Computed values

Calculations on GaAlN2 (R3m) (+1% biaxial strain in the (10-10) plane) with PET-OMat-S (machine-learned potential) yield a volume of 11.4 Å³ per atom.
With MS-PBEl, we obtain for RuTa2CN2 (Pm) a volume of 11.4 Å³ per atom.
Calculations on PdCoSi2 (Pmc21) with HSE yield a volume of 12.9 Å³ per atom.
With HSE, we obtain for Ti6O (P-31m) a volume of 15.0 Å³ per atom. Experimentally, it has a volume of 15.43 Å³/atom (diffraction).
Calculations on CuAuSn (F-43m) with PET-OMAD-S (machine-learned potential) yield a volume of 18.6 Å³ per atom.
Calculations on MnTa2 (I4/mcm) with r2SCAN+rVV10 yield a volume of 16.0 Å³ per atom.
With GGA-PBEsol, we obtain for RuIrMoW (Pmmm) a volume of 14.5 Å³ per atom.
With BEEF-vdW, we obtain for WNb2Mo5 (I4/mmm) a volume of 16.4 Å³ per atom.
With HSE, we obtain for ZnPbSeTe (P3m1) a volume of 33.3 Å³ per atom.
With PBEsol+D3(BJ), we obtain for AsS2 (C2/m) a volume of 18.6 Å³ per atom.
Calculations on Zn5MgS3Se3 (P3m1) with WC yield a volume of 21.3 Å³ per atom.
Calculations on InHg2CuSe4 (I-42m) with N12 yield a volume of 26.8 Å³ per atom.
With MACE-MPA-0 (machine-learned potential), we obtain for ordered Cd0.75Zn0.25Te0.25S0.75 (Pmm2) a volume of 27.0 Å³ per atom.
Calculations on wurtzite GaN (P63mc) with GFN1-xTB (tight binding) yield a volume of 13.0 Å³ per atom. Experiment gives GaN (P63mc) a volume of 11.52 Å³/atom (diffraction).
With CAM-B3LYP, we obtain for SnTiBa2O6 (Fm-3m) a volume of 13.4 Å³ per atom.
Calculations on Co5Si (Amm2) with HSE (remark: doubtful: this method may have relaxed the cell to another structure than the given one) yield a volume of 11.4 Å³ per atom.
With r²SCAN, we obtain for Mg3AgZn2 (P4/mmm) a volume of 17.6 Å³ per atom.
Calculations on Pb3S2Cl2 (C2/m) with r²SCAN yield a volume of 32.2 Å³ per atom.
Calculations on CdMnS2 (Pmm2) with GGA-PBEsol (remark: not the ground state) yield a volume of 22.8 Å³ per atom.
Calculations on ordered TaAs1.5P0.5 (P1) with HISS yield a volume of 17.1 Å³ per atom.
Calculations on CaLiAs (P4/nmm) with MS-B86bl yield a volume of 29.2 Å³ per atom.
Calculations on AlCu (P6/mmm) with TM yield a volume of 14.6 Å³ per atom. Experimentally, AlCu (C2/m) has a volume of 14.03 Å³/atom (diffraction).
Calculations on PbSiS4 (I-4) with PET-OMat-S (machine-learned potential) yield a volume of 28.8 Å³ per atom.
Calculations on copper chromium diselenide (CuCrSe2) (R3m) (at 10 GPa) with GGA-PBEsol yield a volume of 16.6 Å³ per atom. In the lab, CuCrSe2 (R3m) at ambient pressure shows a volume of 18.89 Å³/atom (diffraction).
With HSE, we obtain for barium aluminum niobate (Ba2AlNbO6) (P4/mmm) a volume of 12.7 Å³ per atom.
Calculations on Cd6ZnS7 (R3m) with DFT-LDA yield a volume of 23.6 Å³ per atom.
Calculations on 1T-vanadium(IV) selenide (+1.6% biaxial strain in the (0001) plane) with HSE06+D3(BJ) yield a volume of 19.3 Å³ per atom.
Calculations on Cu2SrO2 (I41/amd) (+2% uniaxial strain along [001]) with PET-OMat-S (machine-learned potential) yield a volume of 15.0 Å³ per atom.
With GGA-PBEsol, we obtain for CaGeF4 (Amm2) a volume of 13.8 Å³ per atom.
With PET-OMAD-S (machine-learned potential), we obtain for NbAu2 (P6/mmm) (at 8 GPa) a volume of 16.2 Å³ per atom. In experiments on NbAu2 (P6/mmm) at ambient pressure, the volume is 16.89 Å³/atom (diffraction).
With r²SCAN, we obtain for LiO8 (C2) (-1.6% biaxial strain in the (001) plane) a volume of 9.9 Å³ per atom.
With r2SCAN+D3(BJ)-ATM, we obtain for cesium hexafluoroaurate(V) (CsAuF6) (R-3) a volume of 17.4 Å³ per atom.